According to GGA-PBEsol, InGa₃P₂Sb₂ (P3m1, No. 156) (+3% biaxial strain parallel to (0001)) has a softest optical mode frequency at q = 0 (negative if unstable) of 36.88 cm⁻¹.
At the MACE-MPA-0 (machine-learned potential) level, MgAs₂ (P2₁/m, No. 11) (remark: without LO-TO splitting) shows a maximum zone-center phonon frequency (no LO-TO splitting) of 206 cm⁻¹.
At the r2SCAN+D3(BJ)-ATM level, SrTlO₆I (P312, No. 149) shows a V/N of 15.2 Å³ per atom.
At the GGA-PBEsol level, Mg₆PdIn₂ (P-62m, No. 189) shows a V/N of 20.9 Å³ per atom.
At the PET-OMAD-S (machine-learned potential) level, Ti₆N (P-31m, No. 162) shows a formation energy of -0.61 eV per atom.
At the HSE06 level, NaAlSe2 (I-42d) shows a calculated VBM–CBM gap of 3.69 eV.
At the GGA-PBEsol level, Sn₂GeSi₅ (Pmm2, No. 25) shows a calculated VBM–CBM gap of 0.00 eV.
According to HSE06, HfTiAl2 (Cmmm) has a V/N of 17.5 Å³ per atom.
According to HSE06, SrAgI₂Br (C2, No. 5) has a calculated smallest direct gap of 3.828 eV, a harmonic mean of the directional hole effective masses of 1.635 m_e, a polycrystalline shear modulus in the Voigt-Reuss-Hill approximation of 7.39 GPa, an isotropic Young's modulus in the Voigt–Reuss–Hill (VRH) scheme of 19.73 GPa, a Voigt-Reuss-Hill Poisson ratio ν_VRH of 0.334 and a polycrystalline longitudinal elastic wave velocity vl of 2.503 km/s.
According to HSE06, aluminum monoxycarbide (Al₂CO) (P-4m2, No. 115) has a calculated smallest direct gap of 2.337 eV.
At the r²SCAN level, TiRh₂Ge₂ (I4/mmm, No. 139) (+3% biaxial strain parallel to (001)) shows an a-axis length of 4.065 Å, a c-axis lattice parameter of 9.935 Å, a volumetric mass density of 8.070 g/cc, an average nearest-neighbor distance ⟨dNN⟩ of 2.530 Å, a minimum first-shell coordination distance d_min of Ti of 3.106 Å and a longest Ti bond length in the first coordination shell of 3.209 Å.
According to HSE06, TaWNb2C4 (Pmm2) has a calculated VBM–CBM gap of 0.00 eV.
According to vdW-DF-C09, lucabindiite (KAs₄O₆Cl) has a calculated smallest direct gap of 3.168 eV.
At the MACE-MPA-0 (machine-learned potential) level, Co₂Pt₈ZnCd (I4/mmm, No. 139) (pressure: 5 GPa) shows a V/N of 14.7 Å³ per atom.
According to LDA, copper selenite (CuSeO₃) (P-1, No. 2) (remark: not the ground state) has a V/N of 12.8 Å³ per atom. Experimentally, CuSeO3 (P21/c) has a volume of 13.36 Å³/atom (diffraction).
At the rVV10 level, Pt3TeSe5 (R3) (remark: without LO-TO splitting) shows a maximum zone-center phonon frequency (no LO-TO splitting) of 197 cm⁻¹.
According to LDA, InGaSe2I2 (Cm) (-1.5% biaxial strain in the (010) plane) has a V/N of 30.4 Å³ per atom.
At the GGA-PBEsol level, SrCaCdS3 (C2/c) shows a softest optical mode frequency at q = 0 (negative if unstable) of 15.89 cm⁻¹, an average ε∞ of 6.155 and a direction-averaged n(0) of 2.481.
At the r²SCAN level, Mg₂Zn₂S₃O (Cm, No. 8) shows a V/N of 18.3 Å³ per atom.
According to GGA-PBEsol, Cs₄AuI₂Cl (P2/m, No. 10) has a V/N of 48.9 Å³ per atom.
According to HISS, Zr₃Ni₂Ga (P4/mmm, No. 123) has an average DOS within approximately ±0.2 eV of the Fermi level of 0.676 states/eV per atom.
At the LDA level, Mo₃S₃Se₂Te (Cm, No. 8) shows a formation energy of -0.85 eV per atom.
According to OFR2, Ta₂Al₃Sn (Fmmm, No. 69) has a V/N of 21.4 Å³ per atom.
At the PET-MAD-S 1.6+D3(BJ) (machine-learned potential) level, Cu₂ZnSiS₂Te₂ (Fmm2, No. 42) shows a bulk modulus B of 69 GPa.